Rb2AgNbS4 (Fddd): calculated and measured properties

Volume. Calculations give 31.02 Å³/atom with HSE06 hybrid DFT, 30.06 Å³/atom with PET-MAD-S 1.6 (machine-learned potential), 28.78 Å³/atom with DFT (PBEsol), 30.16 Å³/atom with r2SCAN meta-GGA, 28.98 Å³/atom with the RPA on the volume (on PBEsol's orbitals), 28.91 Å³/atom with r2SCAN+rVV10, 29.19 Å³/atom with r2SCAN+D3(BJ)-ATM, 29.17 Å³/atom with HSEsol and 31.37 Å³/atom with PET-OMat-S (machine-learned potential). Measurements give 29.60 Å³/atom (diffraction).